- CrSCl, sheet, two layers, turned 180°, Cl over Cr: LDA (VWN) net moment 1.0 μB/atom
- C2MgN4Zn (R-3m), 1 + 1 superlattice: DFT (PBEsol) mean electron mass 0.85 m_e
- Ba4GeP (P4/mmm): hybrid DFT (HSE06) elastic constant C33 59.27 GPa, elastic constant C44 8.03 GPa, Poisson's ratio (Hill average) 0.296, longitudinal speed of sound in a polycrystal 3.135 km/s, transverse speed of sound in a polycrystal 1.688 km/s, elastic Debye temperature 163.5 K
- GaInP2 (P3m1), 1 + 1 superlattice: DFT (r2SCAN) bulk modulus 75 GPa
- CaMg2InO (P4/mmm): DFT (PBEsol) volume 18 Å³/atom
- CoFeGeSiY (Pmn2_1), 2 + 2 superlattice: PET-OMat-S (machine-learned potential) energy of formation -0.7 eV/atom
- Hf2RhTi3 (R-3m): DFT (r2SCAN) lattice constant a 5.541 Å, lattice constant c 12.14 Å, density 9.311 g/cm³, mean distance to the nearest neighbour 2.721 Å, mean distance from Ti to its 12 nearest neighbours 2.905 Å
- GeLa2PTe2Y2 (Cmmm), 3 + 3 superlattice: hybrid DFT (HSE06) energy of formation -1.5 eV/atom
- AlSbSi (P3m1): PET-MAD-S 1.6 (machine-learned potential) bulk modulus 61 GPa
- MoPt4W (Pmmm), 1 + 1 superlattice: WC (remark: doubtful: it includes the strain energy of another functional's geometry) energy of formation -0.4 eV/atom
- Ta6AgAu (P4/mmm), 1 + 1 superlattice: DFT-LDA volume 17 Å³/atom
- USi2 (I41/amd): DFT (r2SCAN) energy of formation -0.3 eV/atom; vs experiment: formation enthalpy = -129.7 kJ/mol (tetragonal, 298 K)
- PtSi2Y (Cmcm): DFT (PBEsol) density of states within about 0.4 eV of the Fermi level 0.323 states/eV per atom
- AlGaHf2In2Ti2 (Pmm2), 2 + 2 superlattice: DFT-LDA (remark: doubtful: it includes the strain energy of another functional's geometry) energy of formation -0.3 eV/atom
- orthorhombic LaO4Ta: G0W0+BSE (remark: doubtful) binding energy of the lowest direct exciton 0.431 eV, refractive index at 589 nm with excitons 2.215
- Pt3Rb2S4 (Fmmm): DFT (r2SCAN) lattice constant a 6.409 Å, lattice constant b 10.92 Å, lattice constant c 13.06 Å, density 6.425 g/cm³, mean distance to the nearest neighbour 2.626 Å, mean distance from S to its 3 nearest neighbours 2.359 Å; vs experiment: a = 6.39, b = 10.84, c = 13.3 Å (diffraction, on the paper's own axes)